First-principles data

Within r²SCAN, AgYS2 [R-3m] is found to have a high-frequency relative permittivity of 6.78, a frequency of the lowest-lying optical mode of 39 1/cm, a top of the phonon spectrum at Γ with the LO–TO correction applied of 306 1/cm and a vibrational frequency of silver moving in phase with its own copies of 45 1/cm.

Within r²SCAN, Rb2B2Se7 [C2/c] is found to have a high-frequency relative permittivity of 4.74.

OsPS [P21/c] was studied in r²SCAN, where its high-frequency relative permittivity equals 15.14, its frequency of the lowest-lying optical mode equals 148 1/cm, its top of the phonon spectrum at Γ with the LO–TO correction applied equals 513 1/cm, its highest principal index of refraction equals 3.96 and its average transverse effective charge of osmium equals -5.15 e.

Within r²SCAN, sodium hexafluoroarsenate(V) [R-3] is found to have a high-frequency relative permittivity of 1.91.

VReO6 [R3] was studied in r²SCAN, where its high-frequency relative permittivity equals 5.97, its frequency of the lowest-lying optical mode equals 95 1/cm, its top of the phonon spectrum at Γ with the LO–TO correction applied equals 1027 1/cm and its negative-permittivity bandwidth in the 770–1250 cm⁻¹ range equals 97 1/cm.

thallium bismuth disulfide [R-3m] was studied in r²SCAN, where its high-frequency relative permittivity equals 12.99.

NaLi2GaF6 [R3] was studied in r²SCAN, where its high-frequency relative permittivity equals 2.01, its lowest optical phonon frequency at Γ equals 109 1/cm, its top of the phonon spectrum at Γ with the LO–TO correction applied equals 592 1/cm and its average polar-mode frequency ⟨ω⟩ equals 182 1/cm.

Within r²SCAN, dibarium titanate [Fmm2] is found to have a high-frequency relative permittivity of 4.63, a lowest optical phonon frequency at Γ of 99 1/cm, a top of the phonon spectrum at Γ with the LO–TO correction applied of 623 1/cm and an average polar-mode frequency ⟨ω⟩ of 162 1/cm.

HgCdP4 [Pc] was studied in r²SCAN, where its high-frequency relative permittivity equals 10.14.

Within r²SCAN, Li2ZnF4 [Cmmm] is found to have a high-frequency relative permittivity of 2.09, a frequency of the lowest-lying optical mode of -10 1/cm and a top of the phonon spectrum at Γ with the LO–TO correction applied of 556 1/cm.

potassium metaaluminate [I-42d] was studied in r²SCAN, where its high-frequency relative permittivity equals 2.58, its frequency of the lowest-lying optical mode equals 104 1/cm, its top of the phonon spectrum at Γ with the LO–TO correction applied equals 937 1/cm and its reciprocal effective permittivity for polarons (1/ε∞ − 1/ε0) equals 0.263.

Within r²SCAN, NbS2ICl [P-1] is found to have a high-frequency relative permittivity of 5.72.

antimony(III) iodide [Cc] was studied in r²SCAN, where its high-frequency relative permittivity equals 7.17. Experiment gives SbI3 (R-3) an electronic permittivity of 5.3 (in the basal plane).

tin(II) bromide iodide [Pnma] was studied in r²SCAN, where its high-frequency relative permittivity equals 6.28.

TlReO4 [P-4] was studied in r²SCAN, where its high-frequency relative permittivity equals 3.39, its lowest optical phonon frequency at Γ equals 25 1/cm and its top of the phonon spectrum at Γ with the LO–TO correction applied equals 988 1/cm.

Within r²SCAN, Ba2BiTaO6 [R-3] is found to have a high-frequency relative permittivity of 5.14, a lowest optical phonon frequency at Γ of 24 1/cm and a top of the phonon spectrum at Γ with the LO–TO correction applied of 775 1/cm.